{"compound": "cubic Mo6CoAg intermetallic", "space_group": "Pm-3, cubic", "system": "-0.8% biaxial strain parallel to (001)", "method": "EAM (force field)", "strain energy [meV/atom]": 2.953, "mean in-plane stress (negative in compression) [GPa]": -3.716}
{"compound": "rocksalt scandium monosulfide", "method": "DFT (PBE)", "incompressibility [GPa]": 100}
{"compound": "hexagonal Zn3SeTe2", "space_group": "P63mc, hexagonal", "method": "SevenNet-l3i5 (machine-learned potential)", "incompressibility [GPa]": 47}
{"compound": "rutile SnO2", "space_group": "P42/mnm", "system": "+0.75% uniaxial strain along [001]", "method": "DFT (PBE)", "cell parameter a [angstrom]": 4.819, "unit-cell edge length c [angstrom]": 3.267, "volumetric mass density [g/cm^3]": 6.598, "average nearest-neighbor distance ⟨dNN⟩ [angstrom]": 2.090, "shortest O nearest-neighbour distance [angstrom]": 2.090, "longest center-to-vertex distance in the O coordination polyhedron [angstrom]": 2.098, "experimental value": "unstrained SnO2 (P42/mnm): density 6.95 g/cm³ (298 K); unstrained SnO2 (rutile, P42/mnm): a = 4.737, c = 3.186 Å (298 K)"}
{"compound": "tetragonal barium indium vanadium oxide (Ba2InVO6)", "space_group": "P4/mmm, tetragonal", "method": "DFT (PBE)", "volume per atom [Å³ per atom]": 14.1}
{"compound": "monoclinic SnGeO4", "space_group": "P21/c, monoclinic", "system": "-0.8% biaxial strain parallel to (001)", "method": "DFT (PBEsol)", "cell parameter a [angstrom]": 4.869, "b lattice parameter [angstrom]": 4.871, "unit-cell edge length c [angstrom]": 4.961, "volumetric mass density [g/cm^3]": 7.220, "average nearest-neighbor distance ⟨dNN⟩ [angstrom]": 1.915, "shortest Ge nearest-neighbour distance [angstrom]": 1.852}
{"compound": "monoclinic Mo2Ta2CN3", "space_group": "C2/m, monoclinic", "method": "MACE-MPA-0 (machine-learned potential)", "remark": "doubtful: it relaxed to a cell whose proportions differ from the given one's by over 8%", "volume per atom [Å³ per atom]": 10.7}
{"compound": "monoclinic Ni3GeSi2", "space_group": "Pm, monoclinic", "system": "+1% axial strain in the [001] direction", "method": "DFT (r2SCAN)", "remark": "doubtful: the k-mesh, or the interpolation on it, may be too coarse", "strain energy [meV/atom]": 0.458, "stress along the uniaxial loading direction (positive for tension) [GPa]": 0.808}
{"compound": "zircon-type lutetium orthovanadate", "system": "+1.5% axial strain in the [001] direction", "method": "PET-OMat-S (machine-learned potential)", "strain energy [meV/atom]": 2.090, "stress along the uniaxial loading direction (positive for tension) [GPa]": 3.391}
{"compound": "monoclinic Ga3Al3Sb3Bi2As", "space_group": "Cm, monoclinic", "system": "P = 1.5 GPa", "method": "PET-MAD-S 1.6 (machine-learned potential)", "volume per atom [Å³ per atom]": 28.1}
{"compound": "tetragonal barium ruthenium oxide (Ba3Ru2O7)", "space_group": "I4/mmm, tetragonal", "method": "DFT (PBEsol)", "remark": "doubtful", "density of electronic states g(E) within roughly 0.4 eV on either side of the Fermi level [states/eV per atom]": 0.575, "maximum spin magnetic moment on a single atom [μ_B]": 0.785}
{"compound": "GeHgTe2", "space_group": "R-3m", "method": "DFT (PBE)", "remark": "without LO-TO splitting", "highest optical phonon frequency at Γ [cm^-1]": 138}
{"compound": "rhombohedral sodium metathioborate", "space_group": "R3m, rhombohedral", "method": "DFT (PBE)", "remark": "doubtful", "orientationally averaged effective hole mass (harmonic average) [mₑ]": 0.668}
{"compound": "rhombohedral ZrHf2GeO8", "space_group": "R3m, rhombohedral", "method": "DFT (r2SCAN)", "remark": "doubtful", "effective mass of electrons [mₑ]": 1.68}
{"compound": "C54 titanium disilicide", "space_group": "Fddd, orthorhombic", "system": "(001)-plane biaxial strain: +2.4%, cell clamped out of plane", "method": "DFT (PBE)", "average nearest-neighbor distance ⟨dNN⟩ [angstrom]": 2.562, "shortest Ti nearest-neighbour distance [angstrom]": 2.576, "longest center-to-vertex distance in the Ti coordination polyhedron [angstrom]": 2.846}
{"compound": "trigonal indium gallium nitride (InGaN2)", "space_group": "P3m1, trigonal", "method": "DFT (PBE)", "calculated lowest direct band-gap energy E_dir [eV]": 0.367, "experimental value": "In0.5Ga0.5N (alloy, wurtzite, P63mc): band gap 1.75 eV (film, 295 K, optical absorption)"}
{"compound": "As4Se4BrClI2", "system": "sheet, +2.25% uniaxial strain along a shortest lattice vector, other dimensions held", "method": "DFT (PBEsol)", "average nearest-neighbor distance ⟨dNN⟩ [angstrom]": 2.558, "thickness between the outermost atoms [angstrom]": 6.931, "shortest Se nearest-neighbour distance [angstrom]": 2.417, "longest center-to-vertex distance in the Se coordination polyhedron [angstrom]": 2.664}
{"compound": "rock-salt InN", "space_group": "Fm-3m", "system": "-1.5% biaxial strain in the (001) plane", "method": "GFN1-xTB (tight binding)", "volume per atom [Å³ per atom]": 14.0, "experimental value": "unstrained InN (P63mc): volume 15.39 Å³/atom (diffraction)"}
{"compound": "tetragonal PZO", "space_group": "P4mm, tetragonal", "method": "DFT (r2SCAN)", "cell parameter a [angstrom]": 4.138, "unit-cell edge length c [angstrom]": 4.276, "volumetric mass density [g/cm^3]": 7.857, "average nearest-neighbor distance ⟨dNN⟩ [angstrom]": 2.140, "experimental value": "PbZrO3 (Pbam): density 8.3 g/cm³"}
{"compound": "rhombohedral indium aluminum oxide (InAl3O6)", "space_group": "R3, rhombohedral", "system": "+2.4% biaxial strain parallel to (0001)", "method": "DFT (PBEsol)", "mean in-plane stress (negative in compression) [GPa]": 11.01}
{"compound": "cubic antiperovskite PbCa3O", "method": "DFT (PBEsol)", "volume per atom [Å³ per atom]": 22.2, "experimental value": "volume 22.77 Å³/atom (diffraction)"}
{"compound": "tetragonal barium titanium ruthenium oxide (Ba2TiRuO6)", "space_group": "P4/mmm, tetragonal", "system": "in the Sr2TiRuO6 lattice", "method": "r2SCAN+rVV10", "density of electronic states g(E) within roughly 0.2 eV on either side of the Fermi level [states/eV per atom]": 0.140}
{"compound": "TaVO5", "space_group": "Pm", "method": "DFT (PBEsol)", "calculated band gap [eV]": 0.76}
{"compound": "NaCl-type barium sulphide", "system": "+2% axial strain in the [110] direction", "method": "GW (G₀W₀@LDA)", "calculated band gap [eV]": 3.47, "experimental value": "unstrained BaS (Fm-3m): band gap 4.0 eV"}